Computed values

α-Sr2V2O7 (space group P-1) was studied in HSE06, where its high-frequency dielectric constant equals 3.28, its index of refraction (n) equals 1.81, its optical anisotropy Δn equals 0.044, its sub-gap reflectivity R equals 0.083 and its high-frequency polarizability α_∞ equals 16.5 Å³ per formula unit.
tetragonal Na₃SbS₄ (space group P-42₁c, #114) was studied in r²SCAN, where its high-frequency dielectric constant equals 4.28, its ε_0 − ε_∞ equals 8.43, its index of refraction (n) equals 2.07, its optical anisotropy Δn equals 0.016, its sub-gap reflectivity R equals 0.121 and its high-frequency polarizability α_∞ equals 23.3 Å³ per formula unit.
Mg2InVO6 (space group R3) was studied in r²SCAN, where its high-frequency dielectric constant equals 5.04, its ε_0 − ε_∞ equals 14.0, its index of refraction (n) equals 2.25, its optical anisotropy Δn equals 0.063, its sub-gap reflectivity R equals 0.147 and its high-frequency polarizability α_∞ equals 14.6 Å³ per formula unit.
magnesium cadmium oxide (Mg₃CdO₄) (space group Pmn2₁, #31) was studied in r²SCAN, where its high-frequency dielectric constant equals 3.28, its ε_0 − ε_∞ equals 3.35, its index of refraction (n) equals 1.81, its optical anisotropy Δn equals 0.037, its sub-gap reflectivity R equals 0.083 and its high-frequency polarizability α_∞ equals 10.5 Å³ per formula unit.
Within HSE06, orthorhombic LuFeO3 (space group Pnma) is found to have a high-frequency dielectric constant of 5.00, an index of refraction (n) of 2.24, an optical anisotropy Δn of 0.059, a sub-gap reflectivity R of 0.146 and a high-frequency polarizability α_∞ of 7.48 Å³ per formula unit.
magnesium cadmium sulfide (MgCdS₂) (space group Pna2₁, #33) was studied in HSE06, where its high-frequency dielectric constant equals 4.35, its index of refraction (n) equals 2.09, its optical anisotropy Δn equals 0.020, its sub-gap reflectivity R equals 0.124 and its high-frequency polarizability α_∞ equals 12.1 Å³ per formula unit.
Within r²SCAN, Be₂TeSe (space group P-4m2, #115) is found to have a high-frequency dielectric constant of 6.28, an ε_0 − ε_∞ of 1.75, an index of refraction (n) of 2.51, an optical anisotropy Δn of 0.003, a sub-gap reflectivity R of 0.185 and a high-frequency polarizability α_∞ of 12.1 Å³ per formula unit.
tantalum vanadium oxide (TaVO₄) (space group P2/c, #13) was studied in HSE06, where its high-frequency dielectric constant equals 4.98, its index of refraction (n) equals 2.23, its optical anisotropy Δn equals 0.062, its sub-gap reflectivity R equals 0.145 and its high-frequency polarizability α_∞ equals 8.94 Å³ per formula unit.
Within r²SCAN, NaTbGeO₄ (space group Pnma, #62) is found to have a high-frequency dielectric constant of 3.09, an ε_0 − ε_∞ of 5.36, an index of refraction (n) of 1.76, an optical anisotropy Δn of 0.048, a sub-gap reflectivity R of 0.076 and a high-frequency polarizability α_∞ of 9.59 Å³ per formula unit.
Within HSE06, CaZn2(PO4)2 (space group P-1) is found to have a high-frequency dielectric constant of 2.65, an index of refraction (n) of 1.63, an optical anisotropy Δn of 0.036, a sub-gap reflectivity R of 0.057 and a high-frequency polarizability α_∞ of 13.9 Å³ per formula unit.
Measurements on K2Pb(SO4)2 (R-3m) find a refractive index of 1.712 (palmierite, at 589 nm). palmierite (K₂Pb(SO₄)₂) was studied in r²SCAN, where its high-frequency dielectric constant equals 2.84, its index of refraction (n) equals 1.69, its optical anisotropy Δn equals 0.084, its sub-gap reflectivity R equals 0.065, its high-frequency polarizability α_∞ equals 16.5 Å³ per formula unit and its highest polar LO phonon frequency equals 1169 cm-1.
When SnSe (Pnma) is measured, the electronic permittivity is 16 (single crystal, along c, 295 K, far-infrared reflectance) and the refractive index is 3.595 (extrapolated to infinite wavelength). tin selenide (SnSe) (space group P2₁/m, #11) was studied in HSE06, where its high-frequency dielectric constant equals 16.5, its index of refraction (n) equals 4.06, its optical anisotropy Δn equals 0.512, its sub-gap reflectivity R equals 0.366 and its high-frequency polarizability α_∞ equals 10.7 Å³ per formula unit.
Within HSE06, barium terbium silver telluride (BaTbAgTe₃) (space group Cmcm, #63) is found to have a high-frequency dielectric constant of 7.62, an index of refraction (n) of 2.76, an optical anisotropy Δn of 0.144, a sub-gap reflectivity R of 0.219 and a high-frequency polarizability α_∞ of 31.6 Å³ per formula unit.
Within HSE06, indium aluminum arsenide (In₂AlAs₃) (space group I-4m2, #119) is found to have a high-frequency dielectric constant of 10.1, an index of refraction (n) of 3.17, an optical anisotropy Δn of 0.010, a sub-gap reflectivity R of 0.271 and a high-frequency polarizability α_∞ of 28.2 Å³ per formula unit.
Ba3Cu2Al2F16 (space group P21) was studied in r2SCAN and HSE06, where its high-frequency dielectric constant equals 2.26, its ε_0 − ε_∞ equals 6.77, its index of refraction (n) equals 1.50, its optical anisotropy Δn equals 0.015, its sub-gap reflectivity R equals 0.040 and its high-frequency polarizability α_∞ equals 21.8 Å³ per formula unit.
SrMn4O8 (space group C2/m) was studied in r2SCAN+U and HSE06, where its high-frequency dielectric constant equals 4.21, its ε_0 − ε_∞ equals 5.91, its index of refraction (n) equals 2.05, its optical anisotropy Δn equals 0.691, its sub-gap reflectivity R equals 0.119 and its high-frequency polarizability α_∞ equals 22.4 Å³ per formula unit.
lanthanum gadolinium oxide (La₅Gd₃O₁₂) (space group P1, #1) was studied in HSE06, where its high-frequency dielectric constant equals 3.74, its index of refraction (n) equals 1.93, its optical anisotropy Δn equals 0.003, its sub-gap reflectivity R equals 0.101 and its high-frequency polarizability α_∞ equals 39.6 Å³ per formula unit.
Experiment gives TiO2 (anatase, I41/amd) a refractive index of 2.6 (at 589 nm, single listed index). Experiment gives TiO2 (rutile, P42/mnm) an electronic permittivity of 7.37 (weighted mean over directions) and a size of the birefringence of 0.29 (at 589 nm, uniaxial positive). TiO₂(B) (space group C2/m, #12) was studied in HSE06, where its high-frequency dielectric constant equals 4.98, its index of refraction (n) equals 2.23, its optical anisotropy Δn equals 0.070, its sub-gap reflectivity R equals 0.145 and its high-frequency polarizability α_∞ equals 4.86 Å³ per formula unit.
Within HSE06, Ca6GaN5 (space group P63/mcm) is found to have a high-frequency dielectric constant of 4.74, an index of refraction (n) of 2.18, an optical anisotropy Δn of 0.104, a sub-gap reflectivity R of 0.137 and a high-frequency polarizability α_∞ of 27.5 Å³ per formula unit.
Within r2SCAN+U and HSE06, Ca2MoO4 (space group Pbca) is found to have a high-frequency dielectric constant of 4.50, an ε_0 − ε_∞ of 11.0, an index of refraction (n) of 2.12, an optical anisotropy Δn of 0.139, a sub-gap reflectivity R of 0.129 and a high-frequency polarizability α_∞ of 11.9 Å³ per formula unit.
Cs2RhOCl5 (space group Cmcm) was studied in r2SCAN+rVV10 and HSE06, where its high-frequency dielectric constant equals 3.30, its ε_0 − ε_∞ equals 2.77, its index of refraction (n) equals 1.82, its optical anisotropy Δn equals 0.064, its sub-gap reflectivity R equals 0.084 and its high-frequency polarizability α_∞ equals 25.4 Å³ per formula unit.
Within HSE06, osmium chloride (OsCl₄) (space group Cmmm, #65) is found to have a high-frequency dielectric constant of 4.37, an index of refraction (n) of 2.09, an optical anisotropy Δn of 0.458, a sub-gap reflectivity R of 0.124 and a high-frequency polarizability α_∞ of 14.7 Å³ per formula unit.
strontium calcium silicide (SrCa₃Si₂) (space group Pmc2₁, #26) was studied in r²SCAN, where its high-frequency dielectric constant equals 12.4, its ε_0 − ε_∞ equals 13.0, its index of refraction (n) equals 3.52, its optical anisotropy Δn equals 0.089, its sub-gap reflectivity R equals 0.310 and its high-frequency polarizability α_∞ equals 32.8 Å³ per formula unit.
Li7TaO6 (space group R3) was studied in r²SCAN, where its high-frequency dielectric constant equals 3.24, its ε_0 − ε_∞ equals 9.05, its index of refraction (n) equals 1.80, its optical anisotropy Δn equals 0.039, its sub-gap reflectivity R equals 0.081 and its high-frequency polarizability α_∞ equals 13.1 Å³ per formula unit.
Dy₂Zn(SO₄)₂(TeO₃)₂ (space group P-1, #2) was studied in r²SCAN, where its high-frequency dielectric constant equals 3.31, its ε_0 − ε_∞ equals 5.84, its index of refraction (n) equals 1.82, its optical anisotropy Δn equals 0.105, its sub-gap reflectivity R equals 0.084 and its high-frequency polarizability α_∞ equals 29.5 Å³ per formula unit.
LaGa3(BO3)4 (space group R32) was studied in r²SCAN, where its high-frequency dielectric constant equals 3.40, its index of refraction (n) equals 1.84, its optical anisotropy Δn equals 0.087, its sub-gap reflectivity R equals 0.088, its high-frequency polarizability α_∞ equals 21.0 Å³ per formula unit and its highest polar LO phonon frequency equals 1446 cm-1.
oxide argyrodite Li₆O(PO₄)Br was studied in r²SCAN, where its high-frequency dielectric constant equals 2.73, its ε_0 − ε_∞ equals 6.63, its index of refraction (n) equals 1.65, its optical anisotropy Δn equals 0.000, its sub-gap reflectivity R equals 0.061 and its high-frequency polarizability α_∞ equals 12.4 Å³ per formula unit.
Within r2SCAN and r2SCAN+rVV10, C4H8ClLiO2 (space group P212121) is found to have a high-frequency dielectric constant of 2.39, an ε_0 − ε_∞ of 1.04, an index of refraction (n) of 1.54, an optical anisotropy Δn of 0.027, a sub-gap reflectivity R of 0.046 and a high-frequency polarizability α_∞ of 11.3 Å³ per formula unit.
barium platinum oxide (BaPtO₃) (space group P6₃mc, #186) was studied in r²SCAN, where its high-frequency dielectric constant equals 4.69, its ε_0 − ε_∞ equals 8.25, its index of refraction (n) equals 2.17, its optical anisotropy Δn equals 0.553, its sub-gap reflectivity R equals 0.136 and its high-frequency polarizability α_∞ equals 10.3 Å³ per formula unit.
Within r²SCAN, CNAS (Ca₃Al₃NbSi₂O₁₄) is found to have a high-frequency dielectric constant of 3.16, an ε_0 − ε_∞ of 11.9, an index of refraction (n) of 1.78, an optical anisotropy Δn of 0.052, a sub-gap reflectivity R of 0.078 and a high-frequency polarizability α_∞ of 27.3 Å³ per formula unit.
barium yttrium cobalt oxide (BaY₂CoO₅) (space group Pnma, #62) was studied in r2SCAN+U and HSE06 (remark: has imaginary modes), where its high-frequency dielectric constant equals 4.19, its index of refraction (n) equals 2.05, its optical anisotropy Δn equals 0.032, its sub-gap reflectivity R equals 0.118, its high-frequency polarizability α_∞ equals 15.3 Å³ per formula unit and its highest polar LO phonon frequency equals 606 cm-1.
Within HSE06, monoclinic CsHSO₄ is found to have a high-frequency dielectric constant of 2.23, an index of refraction (n) of 1.49, an optical anisotropy Δn of 0.033, a sub-gap reflectivity R of 0.039 and a high-frequency polarizability α_∞ of 7.99 Å³ per formula unit.